Crystal, Symmetry, Case, Method, Remark, Result, experimental value
Cu11 La12 Sb16, P-4, -, DFT-r2SCAN, -, magnetic moment 0.00 μB/atom, -
Cs3 Sc8 Se16 Zr3, R3m, -, DFT-PBEsol, -, bulk modulus 54 GPa, -
B6 Fe1 Ti1, Pmn21, -, DFT-r2SCAN, -, shear modulus 229 GPa; Young's modulus 533 GPa, -
Ag2 Cd1 S2 Se2 Si1, C2, -, DFT-HSE06, -, magnetic moment 0.00 μB/atom, -
CuAlTe2, I-42d, -, DFT-HSE06, -, computed least direct gap 2.27 eV; computed band gap with spin-orbit coupling 2.04 eV, "band gap = 2.06 eV, band gap = 2.18 eV (single crystal, 80 K, absorption edge from transmission and reflection)"
Ni1 Te4 Zr2, C2/m, -, DFT-r2SCAN, the magnetic order is undecided, magnetic moment 0.05 μB/atom, -
Sc4B2N3, P-3m1, -, DFT-r2SCAN, -, formation energy -1.73 eV/atom, -
O25 Ti4 W6, Cmc21, -, r2SCAN+U, -, magnetic moment 0.00 μB/atom, -
Ba2 Bi1 O6 Zn1, Fm-3m, "neutral oxygen vacancy, O-rich conditions", DFT-r2SCAN, -, formation energy -0.50 eV, -
Mg1 Pt2 Ti1, I4/mmm, (112)-oriented surface, RPBE, -, adsorption energy of H by RPBE -0.25 eV, -
Mo1 N2 Ta1, P-6m2, -, DFT-r2SCAN, -, magnetic moment 0.00 μB/atom, -
Ga2 Ge1 Ni3 Si3, Cm, -, DFT-r2SCAN, -, density 6.31 g/cm³; energy above competing phases 28 meV/atom; cohesive energy 4.50 eV/atom; states at Fermi level 0.21 per eV per atom, -
Ga8 Mn9 S20, P3m1, -, DFT-r2SCAN, -, volume 21.6 Å³/atom, -
orthorhombic Bi2Se3, -, -, r2SCAN+rVV10, -, bulk modulus 36 GPa, "Bi2Se3 (rhombohedral tetradymite, R-3m): bulk modulus = 53 GPa (300 K, high-pressure powder XRD)"
AlB2-type TiB2, -, (10-11)-oriented surface, DFT-PBEsol, -, work function 4.58 eV, TiB2 (P6/mmm): work function = 4.19 eV
C16 Hf16 Sb8 Ta4 Tl1, R3m, -, r2SCAN+rVV10, -, volume 17.1 Å³/atom, -